Crystal; Space group; Case; experiment; Theory; Result
Fe2Al9; P21/c, #14; -; -; r²SCAN; "density 3.57 g/cm³; energy above competing phases 35 meV/atom; cohesive energy 3.92 eV/atom; states at Fermi level 0.31 per eV per atom"
Ba3CrO6; Cmc21, #36; -; -; HSE; computed least direct gap 1.87 eV
LiLa4CuO8(111); Cmmm, #65; -; -; r²SCAN; surface energy 1.13 J/m2
bixbyite-type ferric oxide; -; -; Fe2O3 (R-3c): shear modulus 91 GPa, Young's modulus 228 GPa (298 K); r2SCAN+U; "shear modulus 83 GPa; Young's modulus 219 GPa"
manganese antimonate (MnSb2O6); P321, #150; -; -; r2SCAN+U; "density 6.13 g/cm³; energy above competing phases -39 meV/atom"
Y5Al3C4(20-3); C2/m, #12; -; -; r²SCAN; surface energy 1.25 J/m2
SrAg2Se2; P-3m1, #164; -; -; r²SCAN; computed band gap 1.00 eV
TbMn2Ge2; I4/mmm; (103) surface; -; r²SCAN; work function 3.93 eV
orthorhombic germanium monosulfide; -; light: sun, lifetime: 1, gap: HSE06, bands: semilocal; band gap 1.65 eV; HSE06, with r2SCAN's spin-orbit correction; computed band gap in the cell 1.65 eV
TaNbO4; I41; -; -; r²SCAN; energy of formation -2.83 eV/atom
NaLa(CO3)2; Pmc21, #26; -; -; r2SCAN+rVV10; volume 12.2 Å³/atom
Li2MgZnN2; I-42d; -; -; r²SCAN; bulk modulus 117 GPa
DyPt2Si2(101); I4/mmm, #139; -; -; r²SCAN; work function 3.49 eV
Cr6O11; P-1, #2; -; -; HSE; energy of formation -2.00 eV/atom
lithium oxychloride (Li3OCl); P63/mmc, #194; -; -; r²SCAN; energy of formation -1.83 eV/atom
CdCr2Te4; Fd-3m; -; -; HSE06 fit to orders, Monte Carlo; Curie temperature by the fit to orders in HSE06 142 K